{"compound": "CrIr₂", "space_group": "C2/m", "method": "BEEF-vdW", "cell volume per atom [Å³ per atom]": 14}
{"compound": "Mn₄Hg₂S₅Se", "space_group": "P3m1", "method": "PET-OMat-S (machine-learned potential)", "cell volume per atom [Å³ per atom]": 24}
{"compound": "Nb₃TiC₂N₂", "space_group": "P3m1", "method": "PET-OMat-S (machine-learned potential)", "cell volume per atom [Å³ per atom]": 11}
{"compound": "ordered VS₀.₈Se₁.₂", "space_group": "P3m1", "method": "r2SCAN+D3(BJ)", "cell volume per atom [Å³ per atom]": 18}
{"compound": "PbFBr", "space_group": "Cmcm", "system": "starting from the Cmcm structure", "method": "rVV10", "cell volume per atom [Å³ per atom]": 27, "lab value": "PbFBr (P4/nmm): volume 22.10 Å³/atom (diffraction)"}
{"compound": "LaScOS2", "space_group": "P4/nmm", "method": "vdW-DF2", "cell volume per atom [Å³ per atom]": 22}
{"compound": "IrSbTe", "space_group": "Pmn2₁", "method": "DFT (PBEsol)", "cell volume per atom [Å³ per atom]": 23}
{"compound": "MgCd₂ZnTe₄", "space_group": "P4̄2m", "method": "GAM", "cell volume per atom [Å³ per atom]": 36}
{"compound": "Au2AlAsSe4", "space_group": "I-4", "method": "DFT (PBEsol)", "cell volume per atom [Å³ per atom]": 25}
{"compound": "Ru2NiGe2", "space_group": "I4mm", "method": "r2SCAN meta-GGA", "cell volume per atom [Å³ per atom]": 13}
{"compound": "CO2-III", "space_group": "Cmce", "method": "rev-vdW-DF2", "cell volume per atom [Å³ per atom]": 14, "lab value": "CO2 (Pa-3): volume 14.82 Å³/atom (150 K, diffraction)"}
{"compound": "Mg₂SnTe₄", "space_group": "I4̄2m", "method": "DFT (PBEsol)", "cell volume per atom [Å³ per atom]": 35}
{"compound": "CdCuTiSe₄", "space_group": "I4̄", "method": "PET-MAD-S 1.6 (machine-learned potential)", "cell volume per atom [Å³ per atom]": 26}
{"compound": "AgFeIr₂", "space_group": "Fm3̄m", "method": "PET-OMat-S (machine-learned potential)", "cell volume per atom [Å³ per atom]": 15}
{"compound": "NiInSn", "space_group": "F-43m", "method": "PET-OMat-S (machine-learned potential)", "cell volume per atom [Å³ per atom]": 20}
{"compound": "LuF₃", "space_group": "Pm3̄m", "system": "-1.2% [001] uniaxial strain", "method": "WC", "cell volume per atom [Å³ per atom]": 19}